DFT results

| crystal | symmetry | case | functional | remark | calculated lowest direct band-gap energy E_dir [eV] | measured |
|---|---|---|---|---|---|---|
| Al5GaN6 | - | (10-10) film, approximately 9 Å in thickness, {11-20}-oriented in the parent hexagonal frame, indium in place of the outermost aluminum | PBEsol | - | 1.192 | - |
| HfNiSi(110) surface | F-43m | 4.0 Å thin film | PBE | - | 0.225 | - |
| cubic indium nitride(110) surface | - | 10.6 Å thin film | HSE06 | - | 1.149 | bulk InN (zincblende, F-43m): band gap 0.61 eV (direct) |
| rock-salt RbF | Fm-3m | (001) surface, 17.2 Å film | PBEsol | doubtful | 5.551 | bulk RbF (Fm-3m): band gap 10.3 eV |
| 4H-silicon carbide(10-10) surface | - | hydrogen-terminated film, 8.0 Å thick | HSE03 | - | 3.528 | bulk SiC (cubic, F-43m): smallest direct gap 6.0 eV (300 K) |
| MgSe2Zn(11-20) surface | P3m1 | 6.2 Å thin film | HSE06@PBE | - | 3.361 | - |
| δ-gallium selenide | - | - | PBE+D3(BJ) | - | 0.803 | GaSe (P63mc): band gap 3.5 eV (film, 1 layer, 77 K, scanning tunnelling spectroscopy) |
| Al2AsBi(11-20) surface | R3m | 8.5 Å thin film | HSE06 | - | 1.626 | - |